Computed values

At the DFT-r2SCAN level, MgLa2N2 [I4/mmm] shows a V/N of 19.5 A^3/atom.
According to DFT-r2SCAN, CuAuSn [I4/mmm] (+3% uniaxial strain parallel to [110]) has a DOS within ~0.2 eV of EF of 0.292 states/eV per atom, a total energy per atom referenced to zero strain of 2.942 meV/atom and a uniaxial stress (+ tensile, − compressive) of 1.659 GPa.
At the DFT-r2SCAN level, Tl2GeCl5Br [I4mm] shows a V/N of 27.2 A^3/atom.
According to DFT-HSE06, NaCaLaBr6 [P3] (remark: doubtful) has a hole effective mass (harmonic mean over directions) of 2.438 m₀.
At the HSE12 level, BaAuAs [P-6m2] shows a calculated Eg of 0.00 eV.
According to PBE0, Pt2P3N [P21] (-4.5% [010] uniaxial strain, lateral dimensions fixed) has a calculated smallest direct gap of 2.090 eV.
According to vdW-DF2, TaCu2Al3 [P4/mmm] has a lowest q = 0 optical phonon frequency ν_opt (minus sign if imaginary) of 70.09 cm-1.
At the DFT-PBEsol level, Tl2SnPbS3 [Cm] shows a ΔEf of -0.43 eV per atom.
At the DFT-PBEsol level, BaPb3S4 [Cmmm] (+1.6% [010] uniaxial strain, lateral dimensions fixed) shows a lowest q = 0 optical phonon frequency ν_opt (minus sign if imaginary) of -69.18 cm-1.
According to DFT-PBEsol, Ag10InSn [C2/m] (biaxially strained by +3% in the (001) plane) has a DOS within ~0.4 eV of EF of 0.263 states/eV per atom and an average in-plane stress (tensile positive) of 1.279 GPa.
According to r2SCAN+rVV10, HfTi4S10 [C2/m] has a mean distance between the titanium site and the 6 closest atoms of 2.428 Å.
According to SevenNet-l3i5+D3(BJ) (machine-learned potential), HfS2 [R-3m] (-1% uniaxial strain parallel to [0001]) has a V/N of 21.9 A^3/atom.
According to AM05, KLiPdCl6 [P312] (biaxially strained by -2.4% in the (11-20) plane) has a calculated smallest direct gap of 1.499 eV.
According to DFT-HSE06, HfIn2Al [I-4m2] has a DOS within ~0.2 eV of EF of 0.267 states/eV per atom, a Fermi velocity averaged over the Fermi surface of 8.402 10⁵ m/s, a Voigt–Reuss–Hill shear modulus of 60.39 GPa, a Young's modulus (Voigt–Reuss–Hill average) of 149.3 GPa, an elastic tensor component C11 of 157.2 GPa and an elastic tensor component C12 of 85.78 GPa.
According to r2SCAN+D3(BJ), VRh [Cmmm] has a DOS within ~0.2 eV of EF of 0.575 states/eV per atom and a Fermi velocity averaged over the Fermi surface of 3.218 10⁵ m/s.
At the DFT-HSE06 level, LiBa4CuC2O10 [I-42m] (+1.5% uniaxial strain parallel to [100]) shows a V/N of 14.2 A^3/atom.
According to DFT-HSE06, InGaZnO4 [R3m] (+2% [0001] uniaxial strain, lateral dimensions fixed) has a calculated smallest direct gap of 2.873 eV. Experiment gives unstrained InGaZnO4 (R-3m) a band gap of 3.27 eV (powder, optical gap).
At the DFT-HSE06 level, Sc2ZrIn [P4/mmm] (biaxially strained by -2% in the (001) plane) (remark: without LO-TO splitting) shows a highest optical phonon frequency at Γ of 201 cm-1.
At the PET-OMAD-S (machine-learned potential) level, Ta2W3C2N3 [P3m1] shows a Voigt–Reuss–Hill shear modulus of 193.1 GPa, a Young's modulus (Voigt–Reuss–Hill average) of 488.3 GPa, an elastic tensor component C11 of 586.7 GPa, an elastic tensor component C12 of 205.5 GPa, an elastic tensor component C13 of 204.3 GPa and an elastic tensor component C33 of 716.2 GPa.
According to AM05, Be4Se3O [P-43m] (lattice fixed to that of Be4S3O) has a calculated smallest direct gap of 1.446 eV.
At the DFT-r2SCAN level, K2Li2ZrSe4 [C222] shows a static dielectric constant ε0 of 11.3.
At the DFT-r2SCAN level, Cd2Zn4SOTe4 [C2] shows a lowest q = 0 optical phonon frequency ν_opt (minus sign if imaginary) of 37.51 cm-1.
According to DFT-PBEsol, TaRh5 [P-62m] has a resistivity–mean free path product in the basal plane of 10.16 10⁻¹⁶ Ω m², a ρ0λ along c of 5.478 10⁻¹⁶ Ω m², an isotropic Poisson ratio (VRH) of 0.312, a longitudinal wave velocity of the polycrystalline aggregate of 5.756 km/s, a transverse sound velocity vt of the polycrystalline aggregate of 3.006 km/s and an elastic Debye temperature θD of 414.9 K.
At the DFT-PBEsol level, 3R-AgInO2 shows a V/N of 14.6 A^3/atom. Experimentally, it has a volume of 14.63 Å³/atom (diffraction).